Q: What does DFT (PBEsol) give for Cs3RbIr2Cl2Br10 (space group Pmm2) (at 2 GPa)?
A: The volume is 28.2 Å³ per atom.

Task: estimate the DFT-LDA result for CaZn2O3 (space group P3m1) (at 6 GPa).
Answer: volume 12.3 Å³ per atom

Task: estimate the DFT (PBEsol) result for palladium metaarsenate (space group P-31m) (-1% biaxial strain in the (10-10) plane).
Answer: volume 10.5 Å³ per atom

Experimentally, C8H20AuF6N4P (C2/m) at ambient pressure has a volume of 9.40 Å³/atom (90 K, diffraction).
Q: What does HSE06+D3 give for C8H20AuF6N4P (space group C2/m) (at 1 GPa)?
A: The volume is 8.7 Å³ per atom.

In experiments on C7H3F2N (P21/m), the volume is 11.80 Å³/atom (172 K, diffraction).
Task: estimate the r2SCAN+D4 result for C7H3F2N (space group P21/m).
Answer: volume 11.4 Å³ per atom

Q: What does r2SCAN meta-GGA give for V3NP (space group I4/mcm)?
A: The volume is 11.3 Å³ per atom.

Task: estimate the r2SCAN meta-GGA result for Mg2Pt3Si (space group R-3m).
Answer: volume 16.0 Å³ per atom

Q: What does DFT (PBEsol) give for Ru2CoCu5 (space group P3m1)?
A: The volume is 12.0 Å³ per atom.